DFT results

r2SCAN predicts that MnCr$_2$SiSe$_6$ [R3] has a density of 5.343 g/cm³, a mean distance to the nearest neighbour of 2.500 Å, a lattice constant a of 6.408 Å, a lattice constant c of 17.33 Å and a mean distance from the Si site to its 6 nearest neighbours of 2.478 Å.

B3PW91 predicts that In5AlGa2PAs7 [Pm] has a calculated band gap of 1.03 eV.

PBEsol+SOC predicts that V3CrN4 [R-3m] (remark: doubtful) has a magnetic moment of 0.25 μB/atom.

r2SCAN gives SnMg$_3$O$_4$ [R$\bar{3}$m] a formation energy of -2.37 eV/atom.

HSE06 gives ferroelectric LiTaO3 [R3c] a volume of 10.5 Å³/atom. In the lab, it shows a volume of 10.56 Å³/atom (diffraction).

rVV10 gives In2PbCl2Br2 [C2/m] (+1.2% biaxial strain in the (001) plane) an electron effective mass of 0.48 m_e.

r2SCAN gives Zr$_2$GeC [P6$_3$/mmc] (fixed Zr$_2$PbC cell) a density of states within about 0.2 eV of the Fermi level of 0.443 states/eV per atom.

PBEsol predicts that Zr$_3$Fe$_2$Co [P4/mmm] has a density of 8.015 g/cm³, a mean distance to the nearest neighbour of 2.705 Å, a lattice constant a of 3.134 Å, a lattice constant c of 9.371 Å and a mean distance from the Co site to its 8 nearest neighbours of 2.714 Å.

PBEsol gives InRuO3 [Pnma] (on the lattice of YRuO3) a magnetic moment of 0.20 μB/atom.

PET-OMAD-S (machine-learned potential) predicts that TaIr$_3$Al$_2$ [P4/mmm] has a formation energy of -0.84 eV/atom.

PBEsol predicts that ScYSe$_3$ [P2$_1$/m] has an electron effective mass of 0.83 m_e.

MS-B86bl gives Pd$_6$AuIn$_2$ [C2/m] a density of states within about 0.2 eV of the Fermi level of 0.428 states/eV per atom.

HSE06+D3(BJ) gives Hf2VSe4Te2 [Cm] a calculated band gap of 0.00 eV.

r²SCANh gives trirutile Ta$_2$VO$_6$ (biaxially strained by -1% in the (100) plane) (remark: not the ground state) a magnetic moment of 0.33 μB/atom.

rev-vdW-DF2 gives O1-NiO$_2$ [P$\bar{3}$m1] (remark: doubtful: it relaxed to a cell whose proportions differ from the given one's by over 8%) a calculated smallest direct gap of 0.960 eV.

OFR2 predicts that ScV$_2$B$_6$ [P6/mmm] (P6/mmm ordering, 42% unlike pairs) has a volume of 8.4 Å³/atom.